trigonal InSnGaF$_{6}$ [P3], Pb incorporated on the In sublattice, dopant: Pb, 25%
functional: rVV10
unit-cell parameter a: 5.813 angstrom
average bond length at the dopant site (6 nearest neighbors): 2.631 angstrom
ΔV$_{atom}$/V$_{atom}$: -2.881 %

monoclinic Co$_{2}$Ti$_{3}$Ge$_{4}$ [C2/m]
functional: DFT-PBEsol
E$_{f}$: -0.54 eV/atom

Mg2CdTe3 [Cc], (010) surface, 6.8 Å film
functional: DFT-r2SCAN
valence band maximum below the vacuum level: 5.89 eV

La3CoAl3Si2, (10-10) film, about 12 Å thick (on the ordered crystal's own axes), with Y for the outermost La
functional: DFT-HSE06
work function φ: 3.29 eV

zinc-blende cadmium selenide [F$\bar{4}$3m]
functional: AFQMC
average volume per atom: 28.1 Å3/atom
measured: CdSe (P63mc): volume 28.05 Å³/atom (diffraction)

tetragonal K$_{2}$MgH$_{4}$ (001) [I4/mmm], 13.4 Å thick film
functional: DFT-PBEsol
electron affinity (EA): 0.69 eV

tetragonal Sc$_{2}$AuAg$_{3}$ [P4mm], In incorporated on the Ag sublattice (next to 5 Ag and 5 Sc), 1 out of 12
functional: r2SCAN+rVV10
substitutional energy: -0.22 eV

double perovskite La$_{2}$ZnRhO$_{6}$
functional: DFT-PBEsol
DOS near E$_{F}$ (about ±0.4 eV): 0.530 states/eV per atom
DOS spin polarization near E$_{F}$: -33.16 %
maximum local spin moment: 0.482 μ_B